DFT results

DFT-PBEsol predicts that AgCu7O4 (C2/m) has an atomic volume of 13.0 Å³/atom. DFT-PBEsol gives L12 Ni₃Pt (Pm-3m) (+1.5% uniaxial strain along [110]) a magnetic moment of 0.62 Bohr magnetons per atom. Experiment gives unstrained Ni3Pt (Cu3Au type (L1_2), ordered, Pm-3m) a saturation moment per atom of 0.38 μB (annealed, ordered; extrapolated to 0 K). MACE-MPA-0 (machine-learned potential) predicts that CaBa₄O₅ (I4/m) (remark: without LO-TO splitting) has a highest optical phonon frequency at Γ of 308 cm^-1. SCAN0 gives SiSe2 (P-3m1) (-1% uniaxial strain along [11-20]) a theoretical bandgap energy of 1.94 eV. Experimentally, unstrained SiSe2 (phase not stated) has a band gap of 2.4 eV. MS0 predicts that Ti2Pt2Se7Te (P3m1) (remark: doubtful: it includes the strain energy of another functional's geometry) has a formation energy per atom of -0.76 eV/atom. r²SCAN+D3(BJ) gives Re₃TiS₄Se₄ (P3m1) a D_calc of 7.446 g/cm3, an average nearest-neighbor distance ⟨dNN⟩ of 2.433 angstrom, a lattice parameter a of 3.329 angstrom, a c-axis lattice parameter of 24.41 angstrom and a mean distance between the rhenium site and the 6 closest atoms of 2.449 angstrom. MS1 gives CoRh₅ (P4/mmm) a DOS within ~0.4 eV of EF of 1.199 states/eV per atom, a near-EF spin polarization of -3.80 % and a largest local magnetic moment (spin contribution) of 1.950 μB. DFT-PBEsol predicts that TiCu4 (I4/m) (+1.5% biaxial strain in the (001) plane) has an atomic volume of 12.3 Å³/atom. SevenNet-0 (machine-learned potential) gives Pb₇S₃Se₃Te (R3m) (-2% biaxial strain in the (0001) plane) a strain energy per atom of 3.977 meV per atom and an average of the two in-plane principal stresses (tension taken as positive) of -1.092 GPa. r²SCAN+D3(BJ) gives C2H6Se6 (P21/c) (-1% uniaxial strain along [010]) an electron band mass of 1.42 m0. PET-OMat-S (machine-learned potential) predicts that AgCuPt₂Mn₄ (C222) (+2% biaxial strain in the (001) plane) has a strain energy per atom of 8.090 meV per atom and an average of the two in-plane principal stresses (tension taken as positive) of 4.179 GPa. vdW-DF3-opt1 gives ZnRu₂W (Fm-3m) an atomic volume of 14.0 Å³/atom. DFT (LDA) gives ZrW₃S₇Te (P3m1) (+1.6% biaxial strain in the (0001) plane) a theoretical bandgap energy of 0.00 eV. DFT-PBEsol predicts that cadmium metastannate (CdSnO₃) (R-3) (at 10 GPa) has a theoretical lowest direct bandgap of 1.450 eV. In the lab, CdSnO3 (ilmenite, R-3) at ambient pressure shows a band gap of 3.07 eV. DFT (r2SCAN) gives In2NAs (R3m) an atomic volume of 21.5 Å³/atom. MS-PBEl predicts that WRu6Ti5 (Cmmm) has a DOS within ~0.4 eV of EF of 0.695 states/eV per atom. DFT-PBEsol gives Co₅W (P-62m) a magnetic moment of 0.61 Bohr magnetons per atom. SevenNet-l3i5 (machine-learned potential) predicts that CaF2-type nickel disilicide (+0.75% biaxial strain in the (001) plane) (remark: without LO-TO splitting) has a highest optical phonon frequency at Γ of 287 cm^-1. DFT-PBEsol gives PbTeWO6 (P3) an atomic volume of 14.9 Å³/atom. DFT-PBEsol predicts that B₅P₂AsSb₂ (R3m) (R3m order with 12% unlike pairs) (remark: doubtful: the gap is so narrow that the bands may be inverted) has an electron band mass of 0.35 m0. DFT (r2SCAN) gives URh2Si2 (I4/mmm) (+2.4% biaxial strain in the (110) plane) a DOS within ~0.4 eV of EF of 0.527 states/eV per atom and a largest local magnetic moment (spin contribution) of 2.358 μB. In the lab, unstrained URh2Si2 (I4/mmm) shows an ordered moment of 1.96 μB (powder, for U, 4.2 K, neutron diffraction). DFT (r2SCAN) predicts that Al₄CuPtLa₂ (Amm2) has a Debye temperature from elastic constants of 317.5 K. DD-RSH-CAM gives PbBa₃O₅ (P-43m) a theoretical bandgap energy of 2.63 eV. HSE06+D3(BJ) predicts that TiHf₂S₆ (C2/m) has a theoretical bandgap energy of 1.30 eV. DFT (r2SCAN) gives cubic perovskite strontium ferrate(IV) a magnetic moment of 0.78 Bohr magnetons per atom. In experiments on it, the saturation moment per atom is 0.7 μB (in a saturating field, 4 K, pulsed-field magnetization along [111]). MACE-MPA-0 (machine-learned potential) predicts that Sn₂InNi₄Sb (I4/mmm) has an atomic volume of 18.4 Å³/atom. DFT (r2SCAN) gives Ti₃Sr₂BaO₉ (P-3m1) (+2.4% uniaxial strain along [11-20]) a theoretical bandgap energy of 2.12 eV. SevenNet-l3i5 (machine-learned potential) gives BeZn3Se2Te2 (Pmm2) a Hill shear modulus of 21.49 GPa, a Hill-averaged Young's modulus of 56.37 GPa, a νH of 0.311, a longitudinal sound velocity vl (polycrystalline) of 3.899 km s⁻¹, a vt (polycrystal) of 2.042 km s⁻¹ and a Debye temperature from elastic constants of 232.9 K. hybrid DFT (HSE06) predicts that MgZn7S5Se3 (P3m1) has a theoretical bandgap energy of 2.70 eV. PET-OMAD-S (machine-learned potential) gives Cu₂Pt₅Nb (I4/mmm) a wavenumber of the lowest-lying optical phonon at the Brillouin zone centre (negative if imaginary) of 87.43 cm^-1. PET-MAD-S 1.6 (machine-learned potential) gives InTiPt6 (P4/mmm) a formation energy per atom of -0.72 eV/atom. hybrid DFT (HSE06) gives AgLaSrSe₃ (C2/m) (+0.75% biaxial strain in the (010) plane) a theoretical lowest direct bandgap of 1.760 eV, a strain energy per atom of 0.954 meV per atom and an average of the two in-plane principal stresses (tension taken as positive) of 0.624 GPa.